Computed values

formula; symmetry; case; functional; remark; result; experiment
TiCF7; P21; -; r2SCAN+U+rVV10; -; "crystal density 2.96 g/cm3; energy relative to competing phases 31 meV atom⁻¹"; -
monoclinic copper(II) oxysulfate (Cu₂O(SO₄)); C2/c; -; r2SCAN+U; -; "largest site-resolved magnetic moment 0.70 Bohr magnetons; saturation magnetization 0.00 T; energy by which FM order is favored over the best competing order -11.6 meV per magnetic atom"; "Cu2O(SO4) (monoclinic dolerophanite, C2/m): ordered moment 0.86 μB (for Cu, 1.5 K, neutron powder diffraction); CuS0.5O2.5 (alloy, C2/m): saturation moment per atom 0.0575 μB (along b, 1.5 K, neutron diffraction)"
rhombohedral Ba₂PF; R-3m; -; r2SCAN meta-GGA; -; net magnetic moment μ 0.00 μB/atom; -
cubic strontium diiodide (SrI₂); Fm-3m; -; r2SCAN meta-GGA; -; "crystal density 4.36 g/cm3; energy relative to competing phases 54 meV atom⁻¹; atomization energy per atom 3.34 eV atom⁻¹"; SrI2 (Pbca): density 4.549 g/cm³ (298 K), cohesive energy 225.5 kcal/mol
orthorhombic Nb₇B₂; Pmma; -; r2SCAN meta-GGA; -; E_form -0.37 eV atom⁻¹; -
tetragonal MnCu₄C₂S₂; P-42m; -; r2SCAN+rVV10; -; E_form 0.00 eV atom⁻¹; -
Ag5AlS4; I-4; -; r2SCAN+rVV10; -; "crystal density 5.93 g/cm3; energy relative to competing phases -7 meV atom⁻¹; atomization energy per atom 3.62 eV atom⁻¹"; -
orthorhombic Cu₃MgSi₄O₁₂; Pmc2₁; -; r2SCAN+U; -; "shear modulus 32 GPa; Young's modulus (Y) 79 GPa"; -
SnIrO4; Cmmm; -; r2SCAN meta-GGA; -; E_form -1.31 eV atom⁻¹; -
cubic plumbous bromide (PbBr₂); Fm-3m; type: rutile; the RPA on a second structure type (on r2SCAN's orbitals); -; "ΔE_RPA (rutile − this phase) 25 meV atom⁻¹; abs(ΔE_RPA) relative to the rutile phase 25 meV atom⁻¹"; -
triclinic LiVOF₃; P-1; -; r2SCAN+U+rVV10; the magnetic order is undecided; net magnetic moment μ 0.17 μB/atom; -
orthorhombic ScVCoB₆; Pmma; -; the RPA on the volume (on r2SCAN's orbitals); -; V_0 (RPA) 8.36 Å^3/atom; -